First-principles data

As measured, Ag (cubic close-packed, Fm-3m) has a density of 10.5 g/cm³. r²SCAN predicts that bcc Ag has a lattice constant a of 3.268 Å, a density of 10.27 g/cm³, a mean distance to the nearest neighbour of 2.830 Å, a shortest distance from Ag to its first shell of neighbours of 2.830 Å and a longest distance from Ag to its first shell of neighbours of 2.830 Å.
GW (G0W0@PBE) gives Ti₂KCsO₁₂I₂ in C2, #5 a theoretical band gap of 4.35 eV.
r2SCAN+SOC gives Cu₅U in F4̄3m, #216 a volume of 14.0 Å³ per atom.
In the lab, OsS2 (Pa-3) shows a volume of 14.79 Å³/atom (diffraction). PET-OMAD-S+D3(BJ) (machine-learned potential) gives OsS₂ in Pnnm, #58 a volume of 14.9 Å³ per atom.
MACE-MPA-0 (machine-learned potential) predicts that Ti6CrMn5 in Cmmm has a lowest optical phonon at the zone centre (negative if imaginary) of 137.4 cm⁻¹.
SevenNet-0 (machine-learned potential) predicts that RuAu2O2F4 in C2/m has a volume of 18.4 Å³ per atom.
GGA-PBEsol predicts that TiCr₂Te₂Se₂ in Cm, #8 (uniaxially strained by -1.5% along [100], zero transverse strain) has a mean distance to the nearest neighbour of 2.559 Å, a shortest distance from Ti to its first shell of neighbours of 2.546 Å and a longest distance from Ti to its first shell of neighbours of 2.783 Å.
rVV10 predicts that C2H10BN in P21/c (at 1.5 GPa) (remark: doubtful) has a hole mass (harmonic mean over directions) of 2.442 m_e.
rev-vdW-DF2 gives HgSnBi2 in Fm-3m (at 3 GPa) (remark: doubtful) a density of states within about 0.2 eV of the Fermi level of 0.635 states/eV per atom and a mean Fermi velocity of 8.595 10⁵ m/s.
rSCAN gives BiPd₆Ta in P4/mmm, #123 a density of states within about 0.2 eV of the Fermi level of 0.621 states/eV per atom.
r²SCAN predicts that In₂Au₅Cu in Pmm2, #25 (-1% equibiaxial strain in (010)) has an energy relative to the unstrained cell of 0.873 meV/atom and a mean in-plane stress, positive in tension of -0.691 GPa.
PET-OMat-S (machine-learned potential) predicts that SnPb₂CdS₄ in C2/m, #12 has a bulk modulus of 54 GPa.
r²SCAN predicts that TiHgCdSe₄ in I4̄, #82 has a median energy of the optical transitions of 3.557 eV.
OFR2 predicts that Pt₇Mo in I4/mmm, #139 has a theoretical band gap of 0.00 eV.
GGA-PBEsol gives Ru4Si3Ge in R3 (+1.2% uniaxial strain along [1-100]) (remark: doubtful: the gap is so narrow that the bands may be crossed or inverted) a theoretical smallest direct gap of 0.299 eV.
rev-vdW-DF2 gives AsCl₃ in R3̄, #148 (6 GPa) a volume of 21.3 Å³ per atom.
PET-OMat-S (machine-learned potential) predicts that Be₃MgSe₄ in P4̄3m, #215 has a volume of 19.6 Å³ per atom.
DFT-LDA predicts that CsCuF4 in P4/mmm has a density of states within about 0.2 eV of the Fermi level of 0.238 states/eV per atom.
HSE12s gives Pt₄Co₃Fe₃ in P3m1, #156 a net magnetic moment of 1.76 μB per atom.
HSE06+D3 predicts that C₅H₃I₂N in Fmm2, #42 (2 GPa) has a theoretical smallest direct gap of 4.275 eV and a hole mass (harmonic mean over directions) of 0.808 m_e.
sX-LDA predicts that Hg₂Pb₂SeTe₃ in Cm, #8 has a theoretical smallest direct gap of 0.502 eV.
DD-r2SCANH gives YMg₂SbO₆ in R3, #146 (fixed Mg₂YBiO₆ cell) a theoretical smallest direct gap of 6.524 eV.
HISS gives NpO2F2 in R-3m (+3% uniaxial strain along [11-20]) a net magnetic moment of 0.20 μB per atom.
rVV10 gives In₄CuCo₃ in P3m1, #156 a density of states within about 0.2 eV of the Fermi level of 1.002 states/eV per atom, a spin polarisation near the Fermi level of -62.60 % and a largest spin moment on one atom of 1.774 μB.
r2SCAN+D3(BJ) gives AgI₄ in C2/m, #12 a formation energy of -0.32 eV per atom.
DFT-LDA gives Mg2Hg2S3Te in Pmmm a density of states within about 0.2 eV of the Fermi level of 0.167 states/eV per atom.
v2-sregTM predicts that MnB₄ in Pnnm, #58 (-0.75% uniaxial strain parallel to [001]) has a density of states within about 0.2 eV of the Fermi level of 0.140 states/eV per atom, a spin polarisation near the Fermi level of -23.95 % and a largest spin moment on one atom of 0.613 μB.
r²SCAN predicts that PbGeAs2 in I-42d has a median energy of the optical transitions of 1.941 eV.
optB88-vdW gives ScSrBa₂O₆ in Fm3̄m, #225 a formation energy of -2.71 eV per atom.
r²SCAN gives VRbBr₃ in P6₃/mmc, #194 (uniaxially strained by +1.5% along [11̄00], zero transverse strain) a net magnetic moment of 0.60 μB per atom.
PBEsol+U gives W₂MnMgO₈ in P2, #3 (up-up-down spin configuration) a theoretical band gap of 2.13 eV.
GGA-PBEsol gives Ti3CrCN in Amm2 a density of 5.285 g/cm³, a mean distance to the nearest neighbour of 1.995 Å, a lattice constant a of 2.987 Å, a lattice constant b of 6.988 Å, a lattice constant c of 6.672 Å and a mean distance from the Cr site to its 3 nearest neighbours of 1.946 Å.